{"compound": "Hf9MoMn3P", "space_group": "P63/mmc", "method": "PBE", "unit cell dimension a [Å]": 8.503, "unit-cell edge length c [Å]": 8.307}
{"compound": "ScSbGe₂Te₂", "space_group": "P4mm, #99", "system": "(001) in-plane biaxial strain of +0.5%", "method": "PBEsol", "unit cell dimension a [Å]": 3.934, "unit-cell edge length c [Å]": 9.026, "calculated density [g/cm^3]": 6.743, "average nearest-neighbor distance ⟨dNN⟩ [Å]": 2.903, "shortest Ge nearest-neighbour distance [Å]": 2.781, "largest Ge–ligand distance in the first coordination shell [Å]": 2.942}
{"compound": "LaSbV₂O₈", "space_group": "I4̄m2, #119", "method": "PBE+U", "unit cell dimension a [Å]": 7.404, "unit-cell edge length c [Å]": 6.505}
{"compound": "LiV2O4", "space_group": "Fd-3m", "method": "PBEsol", "unit cell dimension a [Å]": 8.148, "calculated density [g/cm^3]": 4.244, "average nearest-neighbor distance ⟨dNN⟩ [Å]": 1.918, "experiment": "a = 8.24 Å (cubic spinel, diffraction)"}
{"compound": "In2GaP3", "space_group": "Imm2", "system": "-1.6% uniaxial strain along [001]", "method": "r2SCAN", "unit cell dimension a [Å]": 4.079, "lattice parameter b [Å]": 12.26, "unit-cell edge length c [Å]": 5.678, "calculated density [g/cm^3]": 4.588, "average nearest-neighbor distance ⟨dNN⟩ [Å]": 2.425, "shortest Ga nearest-neighbour distance [Å]": 2.357}
{"compound": "monoclinic potassium chromium trifluoride", "system": "(001) in-plane biaxial strain of -1.6%", "method": "PBE", "unit cell dimension a [Å]": 7.888, "lattice parameter b [Å]": 8.611, "unit-cell edge length c [Å]": 5.893, "calculated density [g/cm^3]": 3.282, "average nearest-neighbor distance ⟨dNN⟩ [Å]": 2.146, "shortest F nearest-neighbour distance [Å]": 1.983, "experiment": "KCrF3 (monoclinic perovskite (I112/m), C2/m): a = 5.807, b = 5.814, c = 8.587 Å (10 K, I112/m setting, neutron powder diffraction, on the paper's own axes)"}
{"compound": "Zr₂TiNbC₂Si₂", "space_group": "Pmm2, #25", "system": "(010) in-plane biaxial strain of +0.8%", "method": "r2SCAN", "unit cell dimension a [Å]": 3.153, "lattice parameter b [Å]": 5.952, "unit-cell edge length c [Å]": 6.652, "calculated density [g/cm^3]": 5.366, "average nearest-neighbor distance ⟨dNN⟩ [Å]": 2.298, "shortest C nearest-neighbour distance [Å]": 2.151}
{"compound": "C14 TiMn₂", "method": "PBE", "unit cell dimension a [Å]": 4.729, "unit-cell edge length c [Å]": 7.808, "calculated density [g/cm^3]": 6.928, "average nearest-neighbor distance ⟨dNN⟩ [Å]": 2.469, "shortest Ti nearest-neighbour distance [Å]": 2.774, "largest Ti–ligand distance in the first coordination shell [Å]": 2.920, "experiment": "a = 4.833, c = 7.938 Å (diffraction)"}
{"compound": "defect chalcopyrite mercury thiogallate", "system": "[001] axis strained uniaxially by +1%", "method": "PBEsol", "unit cell dimension a [Å]": 5.490, "unit-cell edge length c [Å]": 10.33, "calculated density [g/cm^3]": 4.994, "average nearest-neighbor distance ⟨dNN⟩ [Å]": 2.323, "shortest Ga nearest-neighbour distance [Å]": 2.287, "largest Ga–ligand distance in the first coordination shell [Å]": 2.290, "experiment": "unstrained HgGa2S4 (I-4): a = 5.5 Å; unstrained HgGa2S4 (chalcopyrite type, I-4): density 5.002 g/cm³ (X-ray density)"}
{"compound": "alpha-Si3N4", "space_group": "P31c", "system": "-1.5% biaxial strain in the (0001) plane", "method": "PBE", "unit cell dimension a [Å]": 7.692, "unit-cell edge length c [Å]": 5.709, "calculated density [g/cm^3]": 3.185, "average nearest-neighbor distance ⟨dNN⟩ [Å]": 1.729, "shortest Si nearest-neighbour distance [Å]": 1.723, "largest Si–ligand distance in the first coordination shell [Å]": 1.754, "experiment": "unstrained Si3N4 (α, P31c): a = 7.766 Å, density 3.19 g/cm³ (powder, X-ray density, X-ray diffraction)"}
{"compound": "MgZn₃O₄ (magnesium zinc oxide)", "space_group": "P4̄3m, #215", "method": "PBE", "unit cell dimension a [Å]": 4.620, "calculated density [g/cm^3]": 4.789, "average nearest-neighbor distance ⟨dNN⟩ [Å]": 1.992, "shortest Zn nearest-neighbour distance [Å]": 2.007, "largest Zn–ligand distance in the first coordination shell [Å]": 2.007}
{"compound": "Fe₅B₂Si", "space_group": "I4/mcm, #140", "method": "PBE", "unit cell dimension a [Å]": 5.529, "unit-cell edge length c [Å]": 10.34, "calculated density [g/cm^3]": 6.916, "average nearest-neighbor distance ⟨dNN⟩ [Å]": 2.108, "shortest Fe nearest-neighbour distance [Å]": 2.144, "largest Fe–ligand distance in the first coordination shell [Å]": 2.584, "experiment": "a = 5.54, c = 10.32 Å (Cr5B3 type)"}
{"compound": "MgZn₂Se₃ (magnesium zinc selenide)", "space_group": "Imm2, #44", "system": "[001] axis strained uniaxially by +4.5%", "method": "r2SCAN", "unit cell dimension a [Å]": 3.999, "lattice parameter b [Å]": 12.00, "unit-cell edge length c [Å]": 6.028, "calculated density [g/cm^3]": 4.499, "average nearest-neighbor distance ⟨dNN⟩ [Å]": 2.482, "shortest Se nearest-neighbour distance [Å]": 2.464}
{"compound": "Sr₂FeGe₂O₇", "space_group": "P4̄2₁m, #113", "method": "PBE+U", "unit cell dimension a [Å]": 8.373, "unit-cell edge length c [Å]": 5.370}
{"compound": "ZrRuSi", "space_group": "P-62m", "system": "+3% biaxial strain in the (11-20) plane", "method": "r2SCAN", "unit cell dimension a [Å]": 6.795, "unit-cell edge length c [Å]": 3.808, "calculated density [g/cm^3]": 7.408, "average nearest-neighbor distance ⟨dNN⟩ [Å]": 2.597, "shortest Zr nearest-neighbour distance [Å]": 2.761, "largest Zr–ligand distance in the first coordination shell [Å]": 3.148, "experiment": "unstrained ZrRuSi (P-62m): a = 6.684, c = 3.672 Å"}
{"compound": "InGaO3", "space_group": "R-3", "method": "PBE", "unit cell dimension a [Å]": 5.298, "unit-cell edge length c [Å]": 14.30, "calculated density [g/cm^3]": 6.666, "average nearest-neighbor distance ⟨dNN⟩ [Å]": 2.010}
{"compound": "In₂GeSiO₇", "space_group": "Cm, #8", "method": "PBE", "unit cell dimension a [Å]": 6.718, "lattice parameter b [Å]": 8.860, "unit-cell edge length c [Å]": 4.885, "calculated density [g/cm^3]": 5.176, "average nearest-neighbor distance ⟨dNN⟩ [Å]": 1.773, "lattice angle β of the conventional cell [deg]": 102.5}
{"compound": "In2AlAs3", "space_group": "I-4m2", "method": "r2SCAN", "unit cell dimension a [Å]": 4.210, "unit-cell edge length c [Å]": 17.91, "calculated density [g/cm^3]": 5.036, "average nearest-neighbor distance ⟨dNN⟩ [Å]": 2.556}
{"compound": "LiLaZn4Ge4", "space_group": "P4mm", "system": "+3% uniaxial strain along [110]", "method": "PBEsol", "unit cell dimension a [Å]": 4.267, "unit-cell edge length c [Å]": 10.45, "calculated density [g/cm^3]": 6.099, "average nearest-neighbor distance ⟨dNN⟩ [Å]": 2.601, "shortest Ge nearest-neighbour distance [Å]": 2.384, "largest Ge–ligand distance in the first coordination shell [Å]": 2.609}
{"compound": "SnMoO₄F₂", "space_group": "Pmmm, #47", "system": "at 6 GPa", "method": "PBE", "unit cell dimension a [Å]": 3.805, "lattice parameter b [Å]": 4.067, "unit-cell edge length c [Å]": 7.739, "calculated density [g/cm^3]": 4.391, "average nearest-neighbor distance ⟨dNN⟩ [Å]": 1.897, "shortest F nearest-neighbour distance [Å]": 2.033}
{"compound": "1T-tin diselenide", "space_group": "P3̄m1, #164", "system": "[11̄00] axis strained uniaxially by +1.5%", "method": "PBE+D3(BJ)", "unit cell dimension a [Å]": 3.882, "unit-cell edge length c [Å]": 5.963, "calculated density [g/cm^3]": 5.956, "average nearest-neighbor distance ⟨dNN⟩ [Å]": 2.732, "shortest Sn nearest-neighbour distance [Å]": 2.732, "largest Sn–ligand distance in the first coordination shell [Å]": 2.750, "experiment": "unstrained SnSe2 (P-3m1): a = 3.81, c = 6.14 Å (single crystal); unstrained SnSe2 (trigonal, P-3m1): density 6.01 g/cm³"}
{"compound": "Li₄FeAl₃O₈ (lithium iron aluminum oxide)", "space_group": "R3̄m, #166", "method": "PBE+U", "unit cell dimension a [Å]": 5.736, "unit-cell edge length c [Å]": 14.41}
{"compound": "Gd4Ni2PtC5", "space_group": "C2/m", "method": "PBE+U", "unit cell dimension a [Å]": 11.47, "lattice parameter b [Å]": 3.900, "unit-cell edge length c [Å]": 9.338, "lattice angle β of the conventional cell [deg]": 114.2}
{"compound": "L10 NiFe", "space_group": "P4/mmm", "system": "-3% biaxial strain in the (001) plane", "method": "PBEsol", "unit cell dimension a [Å]": 2.392, "unit-cell edge length c [Å]": 3.636, "calculated density [g/cm^3]": 9.139, "average nearest-neighbor distance ⟨dNN⟩ [Å]": 2.392, "shortest Ni nearest-neighbour distance [Å]": 2.392, "largest Ni–ligand distance in the first coordination shell [Å]": 2.483, "experiment": "unstrained NiFe (tetrataenite, P4/mmm): density 8.28 g/cm³; unstrained NiFe (tetrataenite, tetraauricupride type, P4/mmm): a = 2.533, c = 3.582 Å (primitive tetragonal cell, Z=1)"}
{"compound": "1T-hafnium diselenide", "system": "[112̄0] axis strained uniaxially by -1.5%", "method": "PBE+D3(BJ)", "unit cell dimension a [Å]": 3.710, "unit-cell edge length c [Å]": 6.080, "calculated density [g/cm^3]": 7.779, "average nearest-neighbor distance ⟨dNN⟩ [Å]": 2.661, "shortest Hf nearest-neighbour distance [Å]": 2.661, "largest Hf–ligand distance in the first coordination shell [Å]": 2.672, "experiment": "unstrained HfSe2 (P-3m1): density 7.46 g/cm³; unstrained HfSe2 (hexagonal, P-3m1): a = 3.75 Å"}
{"compound": "cubic cesium hexafluoroaluminate", "method": "PBEsol", "unit cell dimension a [Å]": 9.219, "calculated density [g/cm^3]": 4.575, "average nearest-neighbor distance ⟨dNN⟩ [Å]": 2.216, "shortest Cs nearest-neighbour distance [Å]": 2.783, "largest Cs–ligand distance in the first coordination shell [Å]": 3.294, "experiment": "a = 9.323 Å (diffraction)"}
{"compound": "CoAuFeGe₂ (cobalt gold iron germanide)", "space_group": "Pmma, #51", "method": "PBE", "unit cell dimension a [Å]": 5.209, "lattice parameter b [Å]": 3.895, "unit-cell edge length c [Å]": 7.352}
{"compound": "BaSrHfTiO₆", "space_group": "Pmm2, #25", "system": "(001) in-plane biaxial strain of -3%", "method": "LDA", "unit cell dimension a [Å]": 5.457, "lattice parameter b [Å]": 5.461, "unit-cell edge length c [Å]": 4.177, "calculated density [g/cm^3]": 7.301, "average nearest-neighbor distance ⟨dNN⟩ [Å]": 2.055, "shortest Hf nearest-neighbour distance [Å]": 1.997}
{"compound": "NbMo3Se8", "space_group": "P-6m2", "method": "PBE+D3(BJ)", "unit cell dimension a [Å]": 3.313, "unit-cell edge length c [Å]": 25.32, "calculated density [g/cm^3]": 6.984, "average nearest-neighbor distance ⟨dNN⟩ [Å]": 2.543}
{"compound": "Li₃Mn₂FeO₆ (lithium manganese iron oxide)", "space_group": "C2/m, #12", "method": "PBE+U", "unit cell dimension a [Å]": 12.61, "lattice parameter b [Å]": 3.056, "unit-cell edge length c [Å]": 6.063, "lattice angle β of the conventional cell [deg]": 104.3}
{"compound": "Ta₂Nb₄AsP₅", "space_group": "Cm, #8", "system": "[010] axis strained uniaxially by -2%", "method": "r2SCAN", "unit cell dimension a [Å]": 12.03, "lattice parameter b [Å]": 3.276, "unit-cell edge length c [Å]": 10.17, "calculated density [g/cm^3]": 8.321, "average nearest-neighbor distance ⟨dNN⟩ [Å]": 2.531, "shortest Ta nearest-neighbour distance [Å]": 2.518}
{"compound": "Nb₃MoS₈ (niobium molybdenum sulfide)", "space_group": "Cm, #8", "system": "(100) in-plane biaxial strain of +2.4%", "method": "PBE+D3(BJ)", "unit cell dimension a [Å]": 11.78, "lattice parameter b [Å]": 3.343, "unit-cell edge length c [Å]": 11.59, "calculated density [g/cm^3]": 4.654, "average nearest-neighbor distance ⟨dNN⟩ [Å]": 2.451, "shortest Nb nearest-neighbour distance [Å]": 2.429}